Computed values

When RhTeBr in R3m, no. 160 is calculated with rVV10, the a-axis lattice constant is 3.811 Å, the cell parameter along the c axis is 18.64 Å, the volumetric mass density is 6.595 g/cm3 and the mean nearest-neighbour distance is 2.651 Å.
We ran r2SCAN on In2GaAl2N5 in I-4m2 and found that its a-axis lattice constant is 3.275 Å, its cell parameter along the c axis is 23.35 Å, its volumetric mass density is 5.613 g/cm3 and its mean nearest-neighbour distance is 1.985 Å.
We ran PBE+U on KYV$_{2}$O$_{7}$ in P4/mmm, no. 123 and found that its a-axis lattice constant is 3.698 Å and its cell parameter along the c axis is 10.58 Å.
We ran r2SCAN on Li$_{7}$NbO$_{6}$ in R3, no. 146 and found that its a-axis lattice constant is 5.510 Å, its cell parameter along the c axis is 14.56 Å, its volumetric mass density is 3.091 g/cm3 and its mean nearest-neighbour distance is 1.912 Å.
When C$_{11}$H$_{13}$ClN$_{2}$O in P$\bar{1}$, no. 2 (+1% uniaxial strain parallel to [100]) is calculated with HSE06+D3, the a-axis lattice constant is 7.262 Å, the cell parameter along the b axis is 8.557 Å, the cell parameter along the c axis is 9.757 Å, the volumetric mass density is 1.382 g/cm3, the mean nearest-neighbour distance is 1.155 Å and the min. O–1NN distance is 1.004 Å. When C11H13ClN2O (P-1) is measured, a = 7.348, b = 8.642, c = 9.832 Å (single crystal, 296 K, single-crystal X-ray diffraction, on the paper's own axes).
When V6Cr2Mo3In in Immm (at 6 GPa) is calculated with r2SCAN, the a-axis lattice constant is 4.264 Å, the cell parameter along the b axis is 6.056 Å, the cell parameter along the c axis is 12.68 Å, the volumetric mass density is 8.241 g/cm3, the mean nearest-neighbour distance is 2.539 Å and the min. Mo–1NN distance is 2.518 Å.
We ran PBEsol on TaFe$_{6}$Ga in P4/mmm, no. 123 and found that its a-axis lattice constant is 3.550 Å, its cell parameter along the c axis is 7.591 Å, its volumetric mass density is 10.17 g/cm3, its mean nearest-neighbour distance is 2.510 Å, its min. Ta–1NN distance is 2.510 Å and its maximum distance from Ta to its first-shell neighbors is 2.664 Å.
When Na2SrBe2F8 in R-3m is calculated with HSE06, the a-axis lattice constant is 5.298 Å, the cell parameter along the c axis is 18.82 Å, the volumetric mass density is 3.307 g/cm3 and the mean nearest-neighbour distance is 1.742 Å.